Simulation summary

formula  symmetry  case  functional  remark  maximum zone-center phonon frequency (no LO-TO splitting) [cm-1]  expt.
tetragonal Fe₂Sr₂OS₂Cl₂  I4/mmm  -1% [001] uniaxial strain  MACE-MPA-0 (machine-learned potential)  without LO-TO splitting  283  -
rhombohedral Al₂GaIn₂As₅  R3m  -  PET-MAD-S 1.6 (machine-learned potential)  without LO-TO splitting  374  -
tetragonal Ga₂PdCaSi  I4mm  -  PET-OMat-S (machine-learned potential)  without LO-TO splitting  337  -
tetragonal Ir₂CaSiGe  I4mm  +2% (100) biaxial strain, out-of-plane dimension fixed  DFT (r2SCAN)  without LO-TO splitting  377  -
rock-salt zinc oxide  Fm3̄m  -0.5% [111] uniaxial strain  DFT-PBEsol  without LO-TO splitting  238  ZnO (P63mc): highest zone-centre phonon = 552 cm⁻¹ (the silent B1 mode, at 10 K, by inelastic neutron scattering, on a single crystal)
monoclinic GaSiTe₃  C2/m  -  r²SCAN+rVV10  without LO-TO splitting  479  -
tetragonal SnZr₂Ag  I4/mmm  -  DFT-PBEsol  without LO-TO splitting  203  -
thortveitite-type indium disilicate  -  -1% [001] uniaxial strain  PET-MAD-S 1.6 (machine-learned potential)  without LO-TO splitting  1128  unstrained In2Si2O7 (C2/m): highest zone-centre phonon = 1175 cm⁻¹ (infrared spectroscopy)
tetragonal MoSe₂ (molybdenum diselenide)  P4₂/mnm  -  DFT (r2SCAN)  without LO-TO splitting  280  MoSe2 (monolayer, P63/mmc): highest zone-centre phonon = 355.1 cm⁻¹ (monolayer, 4 K, near-resonant Raman)
rhombohedral Sn₂Pb₃Se₄Te  R3m  [0001], [11̄00] shear strain component = +2.25%  DFT (r2SCAN)  without LO-TO splitting  158  -
tetragonal ZnPt₂ScLa  I4̄m2  biaxial ε_∥ = -3%, (001) plane  DFT (r2SCAN)  without LO-TO splitting  255  -
monoclinic PbHfSr₄O₈  P2/m  [001], [010] shear strain component = +6.75%  DFT (r2SCAN)  without LO-TO splitting  631  -
tetragonal PtWZr₆  I4/mmm  -  DFT (r2SCAN)  without LO-TO splitting  203  -
rhombohedral BaClBr  R3̄m  -  DFT-PBEsol  without LO-TO splitting  157  -
rhombohedral CdO (cadmium oxide)  R3m  -2% [0001] uniaxial strain  DFT-PBEsol  without LO-TO splitting  440  unstrained CdO (rocksalt, Fm-3m): highest zone-centre phonon = 262 cm⁻¹ (infrared measurements)
tetragonal AlCaAs  I4/mmm  -  DFT (r2SCAN)  without LO-TO splitting  262  -
triclinic ordered SnS₁.₅Se₀.₅  P1̄  biaxial ε_∥ = -0.8%, (100) plane  CHGNet 0.3.0+D3(BJ) (machine-learned potential)  without LO-TO splitting  277  -
1T-tantalum disulfide  -  +2.4% (0001) biaxial strain, out-of-plane dimension fixed  r²SCAN+D3(BJ)  without LO-TO splitting  369  unstrained TaS2 (2H, P63/mmc): highest zone-centre phonon = 404 cm⁻¹ (single crystal, 300 K, Raman spectroscopy)
Mg2Cd2Hg2TeS5  C2  +1.5% uniaxial strain along [010]  DFT-PBEsol  without LO-TO splitting  336  -
orthorhombic B₄AlSb₃As₂  Imm2  -  DFT-PBEsol  without LO-TO splitting  629  -
Al4AsSe3  I4/mmm  -  DFT (r2SCAN)  without LO-TO splitting  224  -
hexagonal In₃Co₂Nb₃  P6̄2m  -  MACE-MPA-0 (machine-learned potential)  without LO-TO splitting  174  -
PSe2  C2  -  rVV10  without LO-TO splitting  362  -
trigonal Al₂Ga₃BAs₆  P3m1  -  DFT-PBEsol  doubtful: the smearing may have much effect on the result; without LO-TO splitting  620  -